AgCuHgI4 (P222, #16), (001) plane strained biaxially by +2% by GFN1-xTB (tight binding) → theoretical band gap 2.89 eV
Ta3W3N4 (P4mm, #99), +2.25% [001] uniaxial strain by DFT-PBEsol → theoretical band gap 0.00 eV
WMoS4, nanosheet, ε_biax = -0.75% in plane by DFT-PBE → theoretical band gap 1.78 eV
TiSSe, nanosheet, with the lattice vectors of HfSSe by DFT-HSE06 → theoretical band gap 0.93 eV
Ga4Al2N3As3 (P3m1, #156), (0001) plane strained biaxially by -2% by DFT-PBEsol → theoretical band gap 0.00 eV
rutile SnO2, -3% [001] uniaxial strain by PBE0@PBE → theoretical band gap 3.69 eV [lab value: unstrained SnO2 (P42/mnm): band gap = 3.5 eV (approximate)]
GaB2P3 (Cmc2_1, #36), biaxially strained by +2.4% in the (100) plane, cell otherwise fixed by HSE06@PBE → theoretical band gap 0.85 eV
erniggliite (Tl2As2SnS6), (0001) plane strained biaxially by -1.2% by HSE06@PBE → theoretical band gap 1.80 eV [lab value: unstrained Tl2As2SnS6 (P-3): band gap = 1.68 eV (powder, diffuse reflectance)]
In3Al3PAs5 (P3m1, #156) by HSE06@PBE → theoretical band gap 1.13 eV
Rb2Cs2PBr (R-3m, #166) by HSE03 (remark: doubtful: the step to a band edge, which was taken from another method's bands, may not hold here) → theoretical band gap 0.31 eV
CsNiI3 (P6_3/mmc, #194) by DFT-r2SCAN → theoretical band gap 1.46 eV [lab value: optical gap = 1.47 eV (powder, diffuse reflectance)]
Mo5Cr2 (Fmmm, #69), (001) plane strained biaxially by +1% by DFT-PBEsol → theoretical band gap 0.00 eV
Al3GaP4 (P-43m, #215), (111) plane strained biaxially by +0.8% by GW (G₀W₀@PBEsol) → theoretical band gap 2.15 eV
Li6PBi (P-6m2, #187) by DFT-PBE → theoretical band gap 0.21 eV
Sr2MgWO6 (I4/m), +1.6% uniaxial strain along [001] by HSE06@PBE → theoretical band gap 4.87 eV [lab value: unstrained Sr2MgWO6 (I4/m): optical gap = 3.6 eV (onset of absorption, approximate)]
HfSiO4 (R-3m, #166) by HSE06@PBE → theoretical band gap 3.41 eV [lab value: HfSiO4 (amorphous): band gap = 6.0 eV]